DFT results

cubic nickel diphosphide (space group Pa-3, no. 205) by r2SCAN -> volume 13 Å³/atom [experiment: NiP2 (C2/c): volume 14.50 Å³/atom (diffraction)]
BaMgSi (space group P4/nmm, no. 129) by r2SCAN -> volume 28 Å³/atom [experiment: volume 27.88 Å³/atom (diffraction)]
Be35ReO36 (space group P3m1, no. 156) by r2SCAN -> volume 7 Å³/atom
Mn2Ga2Ge (space group C2/m) by r2SCAN -> volume 16 Å³/atom